Simulation summary

## AlPO4 (P21)
HSE06@PBE results
calculated minimum direct band gap: 7.472 eV

## rosiaite-type lead metaantimonate, (0001) biaxial strain, ε = -3%
PBE0@PBE results
calculated minimum direct band gap: 4.823 eV

## KCuBi2O2Se2 (P-4m2), lattice fixed to that of AgCuBi2O2Se2
TASK results
calculated minimum direct band gap: 1.821 eV

## YZrNO2 (I2_12_12_1), pressure: 12 GPa
DFT-HSE06 results
calculated minimum direct band gap: 4.103 eV
hole eff. mass (directional harmonic avg.): 1.019 mₑ

## C6H4FNO (P2_1)
r2SCAN+D3(BJ) results
calculated minimum direct band gap: 0.891 eV

## SrSnTeO6 (P312)
QSGW results
calculated minimum direct band gap: 6.551 eV

## AlGaO3 (C2/c), lattice fixed to that of ScGaO3
DFT-HSE06 results
calculated minimum direct band gap: 3.607 eV
measured: AlGaO3 (alloy, R-3c): band gap = 6.45 eV (film, XPS energy-loss onset)

## Cu3AgCd2Si2O4Te4 (C2)
HSE12s results
calculated minimum direct band gap: 1.858 eV